A (010)-oriented surface of monoclinic Mg$_{2}$GeSiO$_{6}$ in P2$_{1}$/c (7.6 Å thick) was studied in HSE, where its ionization potential (IP) equals 7.40 eV. cubic Sr$_{4}$Po$_{3}$S in Pm$\bar{3}$m was studied in r²SCAN, where its density ρ equals 5.604 g/cm³, its average nearest-neighbor distance ⟨d$_{NN}$⟩ equals 3.344 angstrom, its a-axis lattice constant equals 6.688 angstrom, its average bond length from Po to its 6 closest atoms equals 3.344 angstrom and its average bond length from S to its 6 closest atoms equals 3.344 angstrom. Within MS0, Sb substituting for Te (site 2 of 2) in Pt2SSe2Te in Cm (16.7% Sb) is found to have an electronic density of states near the Fermi level (within about 0.4 eV) of 0.180 states/eV per atom. Within r²SCAN, a two-dimensional crystal of rhombohedral Hf$_{2}$PSe$_{2}$ in R$\bar{3}$m (N = 3 layers) is found to have an electronic density of states near the Fermi level (within about 0.2 eV) of 0.294 states/eV per atom. In experiments on MnAlGe (P4/nmm), the ordered moment is 1.4 μB (powder, for Mn, neutron diffraction). Within GGA-PBEsol, Cu2Sb-type manganese aluminum germanide in P4/nmm is found to have an electronic density of states near the Fermi level (within about 0.4 eV) of 0.575 states/eV per atom, a spin polarization near the Fermi level of -34.42 % and a largest local spin magnetic moment μ$_{spin}$ of 1.837 Bohr magnetons. Within HLE16, a (11$\bar{2}$0)-oriented surface of hexagonal KCuTe in P$\bar{6}$m2 (19.7 Å thick) is found to have an electron affinity χ of 2.64 eV. Within r²SCAN+SOC, AlB2P2As in C2 (remark: doubtful: it includes the strain energy of another functional's geometry) is found to have a ΔH$_{f}$ of -0.27 eV/atom. Within GGA-PBEsol, a (100)-oriented surface of orthorhombic BaSr$_{2}$O$_{3}$ in Immm (9.2 Å thick) is found to have an ionization potential (IP) of 2.91 eV.